Computed values

formula, space group, case, theory, remark, result, lab value
GaAl2P3, P3m1, -, DFT (r2SCAN), without LO-TO splitting, highest-frequency Γ mode without LO–TO splitting 451 cm^-1, -
Z phase (NbCrN), -, -, MACE-MPA-0 (machine-learned potential), -, atomic volume 11 Å³ per atom, volume 11.36 Å³/atom (diffraction)
Li2BiSbO6, R3, -0.8% biaxial strain in the (0001) plane, DFT (LDA), -, conduction-band effective mass 0.45 m_0, -
CsBiO2, C2/c, on the lattice of RbBiO2, DFT (PBE), without LO-TO splitting, highest-frequency Γ mode without LO–TO splitting 530 cm^-1, -
KLaSn2O6, P4/mmm, -, MACE-MPA-0 (machine-learned potential), -, atomic volume 14 Å³ per atom, -
cubic SrTiO3, Pm-3m, +0.8% biaxial strain in the (001) plane, DFT (PBE), -, density 4.922 g cm⁻³; mean nearest-neighbor separation 2.137 Å; shortest Ti–X distance (X in the first shell) 1.961 Å; maximum distance from Ti to its first-shell neighbors 1.986 Å; strain along the (001) plane normal -0.487 %, "unstrained SrTiO3 (Pm-3m): density 5.1 g/cm³ (synthetic, specific gravity)"
ScTaGa2, Pmn2_1, -, DFT (PBEsol), -, density 8.705 g cm⁻³; mean nearest-neighbor separation 2.580 Å; a-axis length 3.698 Å; b 7.267 Å; unit-cell parameter c 5.187 Å; mean Ga-site bond distance (CN = 9) 2.716 Å, -
TaNbCN, P3m1, -, DFT (PBEsol), without LO-TO splitting, highest-frequency Γ mode without LO–TO splitting 666 cm^-1, -
MnBr2, P-3m1, -, vdW-DF2, not the ground state, atomic volume 29 Å³ per atom, -
Li2SnWO6, R3, -, optB88-vdW, -, harmonic mean of the directional hole effective masses 2.931 m_0, -
SbTaSe4, Cmmm, -, MACE-MPA-0 (machine-learned potential), -, formation energy from the elements -0.3 eV atom⁻¹, -
Hf2N2O, P2, -, DFT (LDA), doubtful: it includes the strain energy of another functional's geometry, formation energy from the elements -2.5 eV atom⁻¹, -